Computed values

GLLB-SC run on rock salt MgSe finished: hole effective mass mh* harmonically averaged over directions = 0.436 m0
PBE run on LiCdPO4 in I-4 finished: V/N = 13.8 Å³/atom; vs expt.: LiCdPO4 (Pna21): volume = 11.54 Å³/atom (diffraction)
PBE run on Fe2Pt3Pd3 in Cmmm, under 20 GPa pressure finished: net spin moment = 1.05 μB/atom
PBE+D3(BJ) run on In2GaSe2S in Cm finished: lattice parameter along the a axis = 19.76 angstrom, lattice constant b = 3.884 angstrom, c-axis lattice parameter = 9.319 angstrom, crystallographic density Dx = 5.076 g/cc, average nearest-neighbor distance = 2.526 angstrom, conventional unit-cell parameter β = 116.4 °
PBE+D3(BJ) run on W2MoReSe8 in P3m1 finished: V/N = 19.6 Å³/atom
SevenNet-l3i5 (machine-learned potential) run on SrSbP in P4/nmm finished: V/N = 29.2 Å³/atom
PW91 run on AgGaSeTe in Cc (remark: doubtful: the gap is so narrow that the bands may be inverted) finished: hole effective mass mh* harmonically averaged over directions = 0.088 m0
PBE run on ordered W0.5Mo0.5O3 in P4/mmm finished: V/N = 14.0 Å³/atom
PET-MAD-S 1.6 (machine-learned potential) run on MgGeN2 in P3m1, biaxially strained by -0.5% in the (0001) plane finished: energy relative to the unstrained structure = 0.630 meV per atom, mean in-plane stress (negative in compression) = -1.703 GPa
PBE run on ordered Zr0.5Ti0.5N in P4/mmm finished: lattice parameter along the a axis = 3.151 angstrom, c-axis lattice parameter = 4.434 angstrom, crystallographic density Dx = 6.304 g/cc, average nearest-neighbor distance = 2.217 angstrom, shortest Ti nearest-neighbour distance = 2.217 angstrom, maximum first-shell bond length around titanium = 2.228 angstrom
SCAN run on PtTe2 in P-3m1 finished: calculated Eg = 0.00 eV; vs expt.: PtTe2 (layered 1T, P-3m1): band gap = 0.5 eV (monolayer, scanning tunneling spectroscopy)
rVV10 run on InHgB2C2 in P-3m1 finished: electronic density of states near the Fermi level (within about 0.2 eV) = 0.334 states/eV per atom
PBE run on BaSrHf2O6 in P4/mmm, biaxially strained by +0.8% in the (001) plane finished: lattice parameter along the a axis = 4.218 angstrom, c-axis lattice parameter = 8.339 angstrom, crystallographic density Dx = 7.587 g/cc, average nearest-neighbor distance = 2.264 angstrom, shortest O nearest-neighbour distance = 2.059 angstrom, maximum first-shell bond length around oxygen = 2.110 angstrom
PBEsol run on GeSn2N4 in R3m finished: frequency of the lowest Γ-point optical mode (negative values denote imaginary frequencies) = 96.51 cm⁻¹
PBE run on FeNbS4, two-dimensional structure (remark: not the ground state) finished: average nearest-neighbor distance = 2.337 angstrom, vertical distance between the top and bottom atoms = 3.033 angstrom, lattice parameter along the a axis = 3.338 angstrom, lattice constant b = 5.516 angstrom, ⟨d⟩ from the Fe site to its 6 NNs = 2.317 angstrom
PBE run on Rb2Pd3Se4 in Fddd finished: V/N = 28.7 Å³/atom
PBEsol run on Co4HfTaSi4 in Cmmm finished: calculated Eg = 0.00 eV
PBEsol run on Ti2NbMoO8 in Pm finished: spin polarization ratio near the Fermi energy = 11.04 %
PBE+D3(BJ) run on Ga2SeS in P-6m2 finished: hole effective mass mh* harmonically averaged over directions = 0.295 m0
SevenNet-0 (machine-learned potential) run on InGa2AlS6 in Cm (remark: doubtful: it relaxed to a cell whose proportions differ from the given one's by over 8%) finished: bulk modulus = 17 GPa
r2SCAN+rVV10 run on FeAg3 in Pm-3m (remark: not the ground state) finished: electronic density of states near the Fermi level (within about 0.2 eV) = 1.169 states/eV per atom, Fermi velocity averaged over the Fermi surface = 2.952 10⁵ m/s, spin polarization ratio near the Fermi energy = -74.71 %, maximum local spin moment = 3.226 μB
r2SCAN run on Co3NiSi8 in Cmmm, -2% axial strain in the [010] direction finished: electronic density of states near the Fermi level (within about 0.4 eV) = 0.241 states/eV per atom, energy relative to the unstrained structure = 2.568 meV per atom, applied uniaxial stress (σ > 0 for tension) = -3.252 GPa
PBEsol run on Pb2Se2VO8Cl in P21 (remark: doubtful) finished: electron effective mass m* = 2.07 m0
PET-OMAD-S (machine-learned potential) run on B4 MgS finished: G_VRH = 15.78 GPa, VRH-averaged elastic modulus E = 43.24 GPa, single-crystal elastic constant C11 = 78.79 GPa, single-crystal elastic constant C12 = 47.64 GPa, single-crystal elastic constant C13 = 44.48 GPa, single-crystal elastic constant C33 = 70.21 GPa